We ran rev-vdW-DF2 on vanadium oxymonochloride (VOCl) in Pmmn, orthorhombic and found that its length of lattice vector a is 3.324 angstrom, its b is 3.760 angstrom and its cell parameter along the c axis is 7.771 angstrom. Experiment gives it a = 3.77, b = 3.297, c = 7.907 Å (orthorhombic Pmmn, paramagnetic, 150 K, neutron powder diffraction, on the paper's own axes). We ran DFT-PBEsol on Ga₂AlPAs₂ in Imm2, orthorhombic and found that its length of lattice vector a is 3.958 angstrom, its b is 11.87 angstrom and its cell parameter along the c axis is 5.590 angstrom. When ordered PbHf₀.₅Ti₀.₅O₃ in Pmm2, orthorhombic is calculated with DFT-PBEsol, the length of lattice vector a is 4.024 angstrom, the b is 7.945 angstrom and the cell parameter along the c axis is 4.202 angstrom. When C substituting for N (next to 2 Hf and 4 Zr) in HfZrN2 in C2/m (25% C) is calculated with DFT-r2SCAN, the length of lattice vector a is 10.73 angstrom, the b is 3.237 angstrom, the cell parameter along the c axis is 5.630 angstrom, the mean distance between the dopant and its 6 nearest neighbours is 2.274 angstrom and the relative change in mean atomic volume is 2.167 %. We ran DFT-PBE on As-site Te in ordered NbAs₀.₂₅P₀.₇₅ in Pmm2, orthorhombic (1 in 4) and found that its length of lattice vector a is 3.374 angstrom, its b is 3.401 angstrom, its cell parameter along the c axis is 11.58 angstrom, its mean distance between the dopant and its 6 nearest neighbours is 2.704 angstrom and its relative change in mean atomic volume is 1.336 %. We ran DFT-PBEsol on ordered In₀.₇₅Ga₀.₂₅P in P4̄3m, cubic and found that its length of lattice vector a is 5.763 angstrom. When WMo2Si6 in C222 is calculated with DFT-r2SCAN, the length of lattice vector a is 4.587 angstrom, the b is 7.940 angstrom, the cell parameter along the c axis is 6.588 angstrom, the density is 7.533 g/cm3, the average nearest-neighbour interatomic distance is 2.556 angstrom and the closest atom–atom distance is 2.547 angstrom. When Ti-site Sc in TiVFe₂ in P4/mmm, tetragonal (under +1% of biaxial strain in the (001) plane, 12.5% Sc) is calculated with DFT-PBEsol, the length of lattice vector a is 2.893 angstrom, the cell parameter along the c axis is 5.775 angstrom, the mean distance between the dopant and its 8 nearest neighbours is 2.597 angstrom and the relative change in mean atomic volume is 0.675 %.